SevenNet-l3i5 (machine-learned potential) predicts that RuNiGeSi (Pmn21) (remark: without LO-TO splitting) has a highest-frequency Γ mode without LO–TO splitting of 381 cm⁻¹.

DFT-PBEsol gives CaZn2Cu3 (Cmmm) (+3% uniaxial strain along [100], other dimensions held) (remark: doubtful) a strain energy of 4.653 meV per atom.

r²SCAN+D4 gives alpha-cristobalite SiO2 (P41212) an E_form of -3.07 eV per atom. When it is measured, the formation enthalpy is -215.95 kcal/mol (β-cristobalite, 298 K, low-temperature form, below 523 K).

DFT-PBEsol predicts that In2Ga2SeTe3 (Fmm2) has an E_form of -0.31 eV per atom.

DFT-PBEsol predicts that Ga3AlO6 (Cm) (under uniaxial strain of -2% in the [010] direction) has a calculated lowest direct band-gap energy E_dir of 2.756 eV. When Al0.5Ga1.5O3 (alloy, monoclinic beta, C2/m) is measured, the band gap is 5.15 eV (film, XPS energy loss onset).

PBE+D3(BJ) predicts that Ti2ZrS3Se3 (P3m1) has a V/N of 20.4 Å³/atom.

DFT-r2SCAN predicts that lead(II) zirconate (PbZrO3) (Amm2) (+1.6% (010) biaxial strain, out-of-plane dimension fixed) (remark: doubtful) has a strain energy of 6.160 meV per atom.

DFT-PBE gives rock-salt LaAs (Fm-3m) a V/N of 29.8 Å³/atom. In the lab, LaAs (Fm-3m) shows a volume of 28.72 Å³/atom (diffraction).

PBE+D3(BJ) gives W2Mo2Se7Te (Pm) a cell parameter a of 5.721 Å, a lattice constant b of 3.307 Å, a lattice parameter c of 12.92 Å, a ρ of 8.424 g/cm3, a mean NN distance of 2.547 Å and a lattice angle β of the conventional cell of 90.02 degrees.

DFT-PBEsol predicts that zincblende gallium mononitride ((001) in-plane biaxial strain of +1%) has a V/N of 11.5 Å³/atom. As measured, unstrained GaN (P63mc) has a volume of 11.52 Å³/atom (diffraction).

revPBE gives Ge2SbAsTe5 (P3m1) (remark: doubtful: it includes the strain energy of another functional's geometry) an E_form of -0.05 eV per atom.

DFT-PBE predicts that ditantalum pentoxide (Ta2O5) (Pmmn) (under uniaxial strain of -1.5% in the [010] direction) has a cell parameter a of 3.892 Å, a lattice constant b of 12.91 Å, a lattice parameter c of 3.922 Å, a ρ of 7.449 g/cm3, a mean NN distance of 1.903 Å and a shortest O–neighbor distance in the first coordination shell of 1.851 Å. Measurements on unstrained Ta2O5 (phase not stated) find a density of 8.2 g/cm³ (printed as specific gravity).

PW91 predicts that W3Ru3AlSi2 (P-62m) has an electronic DOS g(E_F) of 0.706 states/eV per atom.

RPBE predicts that GaAl2As3 (P3m1) has a V/N of 24.3 Å³/atom.

PBE+U gives lithium manganese dioxide (LiMnO2) (P2/c) (under +1.5% shear between [001] and [010]) a largest on-site spin moment of 3.689 Bohr magnetons. As measured, unstrained LiMnO2 (Pmmn) has an ordered moment of 3.69 μB (for Mn, 11 K, neutron powder diffraction).

DFT-PBE gives Li2VCo3O8 (R3m) a ρ of 4.651 g/cm3, a mean NN distance of 1.830 Å, a cell parameter a of 5.715 Å, a lattice parameter c of 14.00 Å and a V-site bond length averaged over the 4 nearest neighbours of 1.780 Å.

GFN1-xTB (tight binding) predicts that WMo3S8 (Imm2) (under uniaxial strain of -1.5% in the [100] direction) has an electron effective mass of 0.90 m_0.

DFT-PBEsol predicts that InAlP2 (P-4m2) ((001) in-plane biaxial strain of +2%) has a wavenumber of the lowest-lying optical phonon at the Brillouin zone centre (negative if imaginary) of 60.98 cm⁻¹.

DFT-PBE predicts that Mn4Sn2P (I4/mcm) has a cell parameter a of 9.689 Å and a lattice parameter c of 4.562 Å.

DFT-PBE gives Ba3Ru2SnO9 (Cmmm) a V/N of 13.7 Å³/atom.

DFT-PBEsol gives LaAsP2 (C2/m) (+3% biaxial strain in the (010) plane) a V/N of 21.3 Å³/atom.

DFT-PBEsol gives gamma-calcium orthosilicate (Pnma) ((001) in-plane biaxial strain of -4.5%) a V/N of 12.9 Å³/atom. As measured, unstrained Ca2SiO4 (Pnma) has a volume of 13.72 Å³/atom (diffraction).

DFT-r2SCAN predicts that a sheet of BiInSe3 (+1.6% biaxial strain in its plane) (remark: without LO-TO splitting) has a highest-frequency Γ mode without LO–TO splitting of 190 cm⁻¹.

r²SCAN+rVV10 predicts that CdI2-type hafnium(IV) selenide ((0001) in-plane biaxial strain of +1%) (remark: without LO-TO splitting) has a highest-frequency Γ mode without LO–TO splitting of 217 cm⁻¹.

GFN1-xTB (tight binding) predicts that AlB3N4 (Imm2) (pressurized to 0.5 GPa) (remark: doubtful: it relaxed to a cell whose proportions differ from the given one's by over 8%) has a hole conductivity effective mass (directional harmonic mean) of 1.348 m_0.

MACE-MPA-0 (machine-learned potential) predicts that Ti4Si3Ge (P2/m) (pressurized to 5 GPa) has a V/N of 14.3 Å³/atom.

DFT (LDA) gives WMoS4 (P-6m2) (pressurized to 6 GPa) a direction-averaged optical dielectric constant of 13.72 and a n_avg (long-wavelength limit, mean over directions) of 3.704.

DFT-PBE predicts that nitratine (nitrate of soda) has a wavenumber of the lowest-lying optical phonon at the Brillouin zone centre (negative if imaginary) of 68.06 cm⁻¹, a direction-averaged optical dielectric constant of 2.210, a n_avg (long-wavelength limit, mean over directions) of 1.487 and a n_e − n_o of -0.225. In the lab, it shows a refractive index of 1.5 (nitratine, at 589 nm, mean refractive index) and a size of the birefringence of 0.2485 (single crystal, at 589 nm).

rev-vdW-DF2 gives Pb2Si6C7Ge (P3m1) ((0001) in-plane biaxial strain of -3.6%) (remark: doubtful) a lattice parameter c of 24.78 Å and a lattice strain perpendicular to the (0001) planes of 0.240 %.

DFT-PBE predicts that tetragonal barium metatitanate (P4mm) (remark: without LO-TO splitting) has a highest-frequency Γ mode without LO–TO splitting of 574 cm⁻¹. When it is measured, the highest zone-centre phonon is 519 cm⁻¹ (polycrystal, Raman).

DFT-PBEsol gives CdTaO3 (Pm-3m) an E_form of -2.00 eV per atom.

DFT-PBE predicts that 8H-SiC (P63mc) (-1% uniaxial strain along [1-100]) has a ⟨ε_⊥⟩ of 0.146 %.